First-principles data

crystal; space group; method; volume [A^3/atom]; expt.
AlReSi; I4mm, No. 107; r²SCAN; 13; -
BBaRu; P4/nmm, No. 129; r²SCAN; 26; -
Pd₄Zn; R3̄m, No. 166; r²SCAN; 15; -
Al₂S₅Zn₂; P2₁, No. 4; HSE06; 21; -
As₂CaSi; I4̄2d, No. 122; HSE06; 24; -
CoFeMg; Imma, No. 74; r²SCAN; 14; -
CoRu3; P63/mmc; r²SCAN; 13; -
Mn3Ni9Ga4; Pm-3m; r²SCAN; 12; -
Ba₃Ni₂O₆; I4/mmm, No. 139; r²SCAN; 15; -
rock salt holmium monosulfide; -; r²SCAN; 20; volume = 20.40 Å³/atom (diffraction)
Cr23C6-type Fe23B6; Fm-3m; r²SCAN; 10; volume = 10.74 Å³/atom (diffraction)
C₂NbU; R3̄m, No. 166; r²SCAN; 13; -